First-principles data

At the r2SCAN meta-GGA level, rhombohedral AgAlSe2 in R-3m, #166 shows a static k value of 10.0.
According to LAK, tetragonal TaNbW6 in P4/mmm, #123 (remark: doubtful: the k-mesh, or the interpolation on it, may be too coarse) has an electronic density of states near the Fermi level (within about 0.2 eV) of 0.351 states/eV per atom.
According to PET-OMat-S (machine-learned potential), monoclinic Sc3Bi2Te in C2/m, #12 has an atomic volume of 26.9 Å3/atom.
According to DFT (PBEsol), Ba2Mg2P2O in I4/mmm has a min. optical phonon freq. at Γ (imag. as negative) of 75.37 1/cm.
According to BLYP, WC-type MoP (under biaxial strain of +2% in the (11-20) plane) has an electronic density of states near the Fermi level (within about 0.2 eV) of 0.468 states/eV per atom, a Fermi velocity averaged over the Fermi surface of 5.304 10⁵ m/s, an isotropically averaged Drude plasma energy of 4.953 eV, a ρ0λ averaged over transport directions of 11.95 10⁻¹⁶ Ω m², an elastic strain energy of 14.86 meV atom⁻¹ and an average in-plane normal stress (+ tensile, − compressive) of 7.606 GPa.
According to r2SCAN meta-GGA, Li2MgCdSb2 in P-4m2 has an atomic volume of 24.6 Å3/atom.
According to HSE06 hybrid DFT, orthorhombic CSi3 in Pmn21, #31 has a computed electronic band gap of 0.00 eV.
At the PBEsol+U level, rhombohedral MgZn3O4 in R-3m, #166 shows a computed minimum direct energy gap of 1.979 eV. Measurements on MgZn3O4 (alloy, P63mc) find a band gap of 3.83 eV (film, optical absorption).
According to HSE06 hybrid DFT, Fe4Zn3GaAl4 in Imm2 has an electronic density of states near the Fermi level (within about 0.4 eV) of 0.346 states/eV per atom.
According to HSE06 hybrid DFT, LiBiOSe in P4/nmm (-2.25% biaxial strain in the (001) plane) has a computed electronic band gap of 2.16 eV.
At the HSE06 hybrid DFT level, orthorhombic VIr in Pmma, #51 (lattice fixed to that of CrIr) shows a min. optical phonon freq. at Γ (imag. as negative) of 88.24 1/cm.
According to PET-MAD-S 1.6 (machine-learned potential), Zr4V4Sn3Ge in I4mm has a ΔEf of -0.44 eV/atom.